- lanthanum lead sulfide La2PbS4 [I-42d], +3% [110] uniaxial strain: HSE06@PBE computed E_g 3.12 eV
- trigonal selenium [P3221]: r²SCAN+D3(BJ) conduction-band effective mass 0.21 m_0
- Sn2S3Se [P3m1]: DFT-LDA computed direct band gap 0.880 eV
- PbCl2 [Fm-3m], -1.5% uniaxial strain along [110]: PW91 computed direct band gap 3.975 eV; vs measured: unstrained PbCl2 (orthorhombic, Pnma): band gap 4.88 eV (298 K)
- WMoP2I2 [Pmc21], at 4 GPa: r²SCAN+rVV10 electronic DOS in a window of about ±0.4 eV centered on the Fermi energy 0.536 states/eV per atom
- SiSn [Cm], uniaxially strained by -3% along [010], zero transverse strain: GFN1-xTB (tight binding) energy relative to the unstrained structure 8.587 meV atom⁻¹, axial stress under uniaxial loading (tensile positive) -3.245 GPa
- bismuth niobium selenide BiNbSe4, two-dimensional structure, in-plane uniaxial ε = +1.5%, ⊥ shortest lattice translation: DFT (PBE) energy relative to the unstrained structure 1.810 meV atom⁻¹, in-plane uniaxial stress (+ tensile, − compressive) 0.869 N/m
- ScHfFe4 [F-43m]: DFT (PBE) magnetization M 0.99 μ_B/atom
- hematite (ferric oxide): DFT (PBEsol) (remark: doubtful: the run may have ended in a false, metastable or unconverged electronic or spin state) computed E_g 0.23 eV; vs measured: band gap 2.2 eV (hematite, direct)
- TiCo intermetallic [Pm-3m], ε_biax = +0.75% in the (001) plane: r2SCAN meta-GGA electronic DOS in a window of about ±0.2 eV centered on the Fermi energy 0.603 states/eV per atom, mean Fermi velocity ⟨v_F⟩ 4.143 10⁵ m/s, spin polarisation in the vicinity of the Fermi level 64.65 %, highest spin moment of any atom 1.384 μ_B, energy relative to the unstrained structure 1.199 meV atom⁻¹, mean in-plane stress (negative in compression) 2.262 GPa
- NbZrCN [P4/mmm], -0.5% [100] uniaxial strain: MACE-MPA-0 (machine-learned potential) atomic volume 11.7 Å3/atom
- SnSiO4 [Pmn21]: r2SCAN meta-GGA directional harmonic mean hole mass ⟨1/m_h*⟩⁻¹ 1.556 m_0
- B1 silver chloride: PET-OMat-S+D3(BJ) (machine-learned potential) ΔH_f -0.60 eV atom⁻¹; vs measured: formation enthalpy -127.07 kJ/mol (298.15 K)
- zinc-blende SnGe: DFT (PBE) atomic volume 30.1 Å3/atom
- LaYAl2O6 [Imm2], +1.5% biaxial strain in the (001) plane: r2SCAN meta-GGA computed E_g 4.76 eV
- cobalt rhodite [Fd-3m], ε_biax = -2% in the (001) plane: DFT (PBEsol) magnetization M 0.00 μ_B/atom
- PrNi2B2C [I4/mmm], +1.2% biaxial strain in the (110) plane: DFT (PBEsol) ε_zz (z normal to the (110) plane) -0.698 %
- Cd3Sc2SiO8 [Cm]: DFT (PBE) ΔH_f -2.06 eV atom⁻¹
- wurtzite gallium arsenide [P63mc]: r2SCAN meta-GGA Voigt–Reuss–Hill shear modulus 47.15 GPa, isotropic Young's modulus in the Voigt–Reuss–Hill (VRH) scheme 116.2 GPa, c11 141.3 GPa, c12 45.12 GPa, c13 27.88 GPa; vs measured: GaAs (phase not stated): shear modulus 46.6 GPa (isotropic average); GaAs (zincblende, F-43m): Young's modulus 120 GPa
- SrAgSeBr [P4/nmm]: PET-MAD-S 1.6 (machine-learned potential) (remark: without LO-TO splitting) ω_max(Γ) 176 1/cm
- InGaSeTe, two-dimensional structure, strained -1.2% along both in-plane axes: SCAN (remark: doubtful) ionization potential 4.88 eV
- CuI [P3m1], +1% biaxial strain in the (0001) plane: GLLB-SC directional harmonic mean hole mass ⟨1/m_h*⟩⁻¹ 0.603 m_0; vs measured: unstrained CuI (γ, F-43m): hole mass 1.4 m_e
- carbon dioxide [P6222], at 9 GPa: DFT-LDA computed E_g 6.61 eV
- LaPd5 intermetallic [P6/mmm]: DFT (PBE) D_calc 9.863 g cm⁻³, mean nearest-neighbour (NN) spacing 2.776 Å, lattice parameter a 5.384 Å, lattice parameter c 4.501 Å, average distance from the Pd site to its first coordination shell 2.721 Å; vs measured: a = 5.3, c = 4.431 Å (diffraction)
- InGaPAs [P3m1], +2.25% [0001] uniaxial strain: DFT (PBE) frequency of the lowest Γ-point optical mode (negative values denote imaginary frequencies) 55.56 1/cm
- titanium tantalum niobium carbide Ti3TaNb2C6 [P2/m]: r2SCAN meta-GGA shortest Ti–neighbor distance in the first coordination shell 2.173 Å, maximum first-shell bond length around titanium 2.222 Å
- TaSnC2 [P63mc], at 5 GPa: DFT (PBE) atomic volume 15.2 Å3/atom
- NbPtSi2 [Pmmm]: PET-OMAD-S (machine-learned potential) atomic volume 14.3 Å3/atom
- Ni2AuIn3 intermetallic [Cccm]: DFT (PBEsol) ΔH_f -0.19 eV atom⁻¹
- MnPdCoNi5 intermetallic [Pmm2]: r2SCAN meta-GGA magnetization M 1.15 μ_B/atom
- Pb5C3Ge2 [P3m1]: rev-vdW-DF2 atomic volume 24.6 Å3/atom
- HfV2W3 intermetallic [Cmmm]: SevenNet-l3i5 (machine-learned potential) atomic volume 16.2 Å3/atom